Task: estimate the PBEsol result for CrPb2 (P6222).
Answer: calculated density 10.52 g/cm^3, mean nearest-neighbour distance 3.159 Å, a-axis lattice constant 5.542 Å, lattice constant c 8.305 Å and Pb-site bond length averaged over the 10 nearest neighbours 3.201 Å

Q: What does PBEsol give for B2AsSb (P-4m2) (pressure: 4 GPa)?
A: The mean atomic volume is 15 Å3/atom.

Task: estimate the PET-OMAD-S (machine-learned potential) result for Cs2PdC2 (P-3m1).
Answer: K_0 32 GPa

Q: What does r2SCAN give for InAlO3 (R3m) (remark: doubtful: it includes the strain energy of another functional's geometry)?
A: The formation energy per atom is -2.5 eV per atom.

Experiment gives Al0.5Ga0.5N (alloy, wurtzite, P63mc) a hole mobility of 2.7 cm²/(V s) (film, 2.2e+17 carriers per cm³, p-type, Mg-doped, on AlN/sapphire template).
Task: estimate the PBEsol on HSE06 bands + spin-orbit coupling result for CuAu-ordered GaAlN2 (P-4m2).
Answer: μ_h (300 K, perpendicular to the strained plane) 55.12 cm²/(V s)

Task: estimate the PBEsol result for In4P3As (P-43m) (on the lattice of In4P3Sb).
Answer: mean nearest-neighbour distance 2.609 Å and As-site bond length averaged over the 4 nearest neighbours 2.657 Å

Task: estimate the MACE-MPA-0 (machine-learned potential) result for TiSiC2 (P-4m2).
Answer: Hill-averaged shear modulus G_H 60.32 GPa, Hill-averaged Young's modulus 161.7 GPa, single-crystal elastic constant C11 293.8 GPa, single-crystal elastic constant C12 62.40 GPa, single-crystal elastic constant C13 140.4 GPa and single-crystal elastic constant C33 245.4 GPa

Q: What does PBE+D3 give for ZnK4AsP (R3m)?
A: The Hill-averaged shear modulus G_H is 7.65 GPa, the Hill-averaged Young's modulus is 20.06 GPa, the maximum phonon frequency at Γ (simulation cell) is 382.6 cm⁻¹, the formation energy referenced to the R-3m phases of K4ZnP2 and K4ZnAs2 is 0.841 meV per atom, the ν (Hill average) is 0.311 and the polycrystalline longitudinal sound velocity is 3.548 km/s.

Q: What does TPSS give for BN (F-43m) (under uniaxial strain of +1.2% in the [110] direction)?
A: The effective mass of electrons is 0.38 mₑ.

In experiments on ZnS (F-43m), the band gap is 3.6 eV (sphalerite, at Γ).
Q: What does HSE06@PBE give for zinc-blende ZnS?
A: The computed minimum direct band gap is 3.424 eV.

Q: What does PBE give for HfZr2C3 (I4/mmm) (on the lattice of HfTa2C3)?
A: The electronic density of states near the Fermi level (within about 0.2 eV) is 0.128 states/eV per atom.

In the lab, ZnSe (F-43m) shows a formation enthalpy of -170 kJ/mol (give or take 0.022, at room temperature, by oxide-melt solution calorimetry).
Q: What does PET-OMat-S (machine-learned potential) give for zinc-blende ZnSe?
A: The formation energy per atom is -0.7 eV per atom.

Task: estimate the PET-OMAD-S (machine-learned potential) result for Ga3AlP4 (P3m1).
Answer: K_0 78 GPa

Q: What does PBE give for rock-salt HfC (Fm-3m) (sheared by +4.5% between the [001] and [110] axes) (remark: without LO-TO splitting)?
A: The highest phonon wavenumber at q = 0 (without LO–TO splitting) is 440 cm⁻¹.

Task: estimate the HSE06 result for tetragonal TiPbO3 (P4mm) (-2.4% (001) biaxial strain).
Answer: computed minimum direct band gap 3.849 eV

Task: estimate the r2SCAN result for YB2C2 (P4/mbm).
Answer: mean atomic volume 10 Å3/atom